Simulation summary

Compound	Space group	System	experiment	Functional	Result
CdI2-type platinum diselenide	-	Te_Se, site fraction 1/18	-	PBE+D3(BJ)	cell length a 3.786 Å; lattice constant c 4.864 Å; average nearest-neighbor distance at the 3-coordinate dopant site 2.634 Å; volumetric strain based on volume per atom 1.511 %
Mg₃ICl₅	P31m, trigonal	neutral Cuᵢ, pure-element reservoirs, 27-atom supercell	-	r2SCAN+D3(BJ)	formation enthalpy 3.81 eV
1T-hafnium diselenide	P3̄m1, trigonal	2D sheet, 4-layer stack	-	PBE+D3(BJ)	EA 5.08 eV
O1-nickel dioxide	-	2D sheet, 4-layer stack	-	LDA	EA 7.62 eV
RuTiGe	P4/nmm, tetragonal	(001) surface plane, 18.2 Å slab	-	PET-MAD-S 1.6 (machine-learned potential)	γ_surf 0.95 J/m^2
IGZO	Imma, orthorhombic	-	-	r2SCAN+D4	mean atomic volume 11.4 A^3/atom
lanthanum lutetium oxide	P3m1, trigonal	(112̄0) surface plane, 7.5 Å slab	-	PBE	EA 1.38 eV
Co3Se4	C2/m	(001) surface, 10.6 Å film	-	PBEsol	net magnetic moment μ 0.00 μ_B/atom
Heusler MnNi2Sb	Fm-3m	(110) surface, 8.4 Å film	-	PBE	net magnetic moment μ 1.02 μ_B/atom
MoVS4	P-6m2	As substituting for S (next to 3 Mo), 1 in 16	-	PBE+D3(BJ)	density of states N(E) averaged over approximately EF ± 0.4 eV 0.432 states/eV per atom; spin polarisation in the vicinity of the Fermi level -20.36 %; total spin magnetic moment of the cell 2.959 μ_B; maximum local spin moment 0.701 μ_B
NbTiGe₄	Amm2, orthorhombic	(010) surface plane, 5.6 Å slab	-	PBE	theoretical band gap 0.00 eV
zinc blende gallium phosphide	F4̄3m, cubic	-	volume 20.24 Å³/atom (diffraction)	LDA	mean atomic volume 20.1 A^3/atom
Ti₃ZrS₂O₆	C2/m, monoclinic	-	-	r2SCAN+rVV10	theoretical band gap 0.41 eV
thallium(I) arsenate	P6₃, hexagonal	Sn_As, site fraction 1/4	-	AM05	theoretical largest eigenvalue gap in the neighborhood of the Fermi level 2.506 eV; theoretical HOMO-LUMO energy gap ΔEHL 0.000 eV
altaite (lead telluride)	-	(001) surface plane, 9.7 Å slab	PbTe (Fm-3m): electron affinity 4.6 eV (photoemission)	HSE06@PBE	EA 3.53 eV
CsNiCl3-type cesium cadmium bromide	-	(101̄0) surface plane, 13.2 Å slab	-	PBEsol	IP 5.73 eV